Computed values

Ta2RhCu (#123) | PBEsol | average volume per atom: 15 A^3/atom
Rb2NaP (#194), (0001) biaxial strain, ε = -0.75% | r2SCAN | average volume per atom: 34 A^3/atom
rutile VO2 (#136) | BEEF-vdW | average volume per atom: 10 A^3/atom; vs lab value: volume = 9.77 Å³/atom (diffraction)
BaSrPdAg (#38), (001) biaxial strain, ε = +2% | vdW-DF-cx | average volume per atom: 31 A^3/atom
Sr2Ni3 (Immm) | PET-OMat-S (machine-learned potential) | average volume per atom: 21 A^3/atom
ordered Ga0.5In0.5S (#160) | PET-OMAD-S (machine-learned potential) | average volume per atom: 21 A^3/atom
ordered RbCaP0.5As0.5 (#99) | PET-OMat-S (machine-learned potential) | average volume per atom: 35 A^3/atom
V2Co3 (#139) | LDA | average volume per atom: 11 A^3/atom
HfTi2Al4 (#139) | r²SCAN+SOC | average volume per atom: 17 A^3/atom
Zr2AlIn (Pmmm) | LDA | average volume per atom: 20 A^3/atom
Na2TlPO4 (#121) | MACE-MPA-0 (machine-learned potential) | average volume per atom: 15 A^3/atom
NiCuAl2 (#119) | vdW-DF3-opt1 | average volume per atom: 12 A^3/atom
NaHf2N3 (P-3m1), +0.5% biaxial strain in the (0001) plane | PET-MAD-S 1.6 (machine-learned potential) | average volume per atom: 13 A^3/atom
Ta5Mo (P-1) | HSE06 | average volume per atom: 18 A^3/atom
Cu4P (#87) | LDA | average volume per atom: 11 A^3/atom
Ta6O (#12), external pressure of 20 GPa | r2SCAN | average volume per atom: 15 A^3/atom
ordered TaGe0.5Si1.5 (#99) | r²SCAN+SOC | average volume per atom: 15 A^3/atom
HgZnCdSe3 (#9) | HSE06 | average volume per atom: 27 A^3/atom
ordered InP0.25As0.25Sb0.5 (#160) | GAM | average volume per atom: 33 A^3/atom
Ta4Cr3 (#191) | BEEF-vdW | average volume per atom: 16 A^3/atom
A15 Mo3Ir | r2SCAN | average volume per atom: 15 A^3/atom
NaGaO2 (#122), (100) biaxial strain, ε = -3% | PBEsol | average volume per atom: 12 A^3/atom; vs lab value: unstrained NaGaO2 (Pna21): volume = 13.12 Å³/atom (diffraction)
NiIr2 (#164) | LDA | average volume per atom: 13 A^3/atom
SrMgIn2 (Fm-3m) | LDA | average volume per atom: 26 A^3/atom